DFT results

## Zn$_{2}$Ga$_{3}$AlO$_{8}$ (R$\bar{3}$m), biaxial ε$_{∥}$ = +1.5%, (0001) plane
DFT (r2SCAN) results
remark: without LO-TO splitting
top zone-centre optical mode: 705 cm⁻¹

## KI$_{2}$ (P$\bar{1}$)
DD-r2SCANH results
calculated bandgap: 3.04 eV

## KHfF5 (Immm)
hybrid DFT (HSE06) results
calculated minimum direct band gap: 8.973 eV

## IrSnTe$_{4}$ (C2/m), ε_[001] = +3%, uniaxial
DFT (PBEsol) results
electronic DOS in a window of about ±0.2 eV centered on the Fermi energy: 0.416 states/eV per atom
strain energy E$_{s}$: 6.202 meV atom⁻¹
uniaxial stress (tension positive): 2.423 GPa

## D022 TaPd$_{3}$ (I4/mmm), biaxial ε$_{∥}$ = +3%, (001) plane
WC results
volume: 15.5 Å^3/atom
experimental value: unstrained TaPd3 (I4/mmm): volume = 15.01 Å³/atom (diffraction)

## GaAl$_{3}$P$_{3}$Sb (R3m)
PET-OMat-S (machine-learned potential) results
volume: 23.0 Å^3/atom

## Cs2GeCl5Br (I4mm)
HISS results
θ$_{D}$ from the mean sound velocity: 130.2 K

## BeCdSeTe (I2$_{1}$2$_{1}$2$_{1}$)
DFT (PBEsol) results
G$_{Hill}$: 25.78 GPa
isotropic Young's modulus in the Voigt–Reuss–Hill (VRH) scheme: 67.05 GPa
ν (Hill average): 0.300
polycrystalline longitudinal elastic wave velocity v$_{l}$: 4.031 km s⁻¹
transverse elastic wave velocity in the polycrystal: 2.154 km s⁻¹

## WMoPt4 (P4/mmm), +1.6% uniaxial strain along [001]
SevenNet-l3i5 (machine-learned potential) results
volume: 15.8 Å^3/atom

## TiNiCo$_{5}$ (P4/mmm), lattice parameters set to TiNiPt$_{5}$ values
DFT (r2SCAN) results
remark: doubtful
average nearest-neighbour interatomic distance: 2.612 Å
average distance from the Co site to the atoms in its nearest-neighbour shell: 2.704 Å

## Ca2In4SO7 (R3m)
DFT (PBEsol) results
calculated bandgap: 1.44 eV

## NiAs-type ScTe, biaxial ε$_{∥}$ = +1%, (11$\bar{2}$0) plane
MACE-MPA-0 (machine-learned potential) results
strain energy E$_{s}$: 1.744 meV atom⁻¹
mean in-plane stress (negative in compression): 1.069 GPa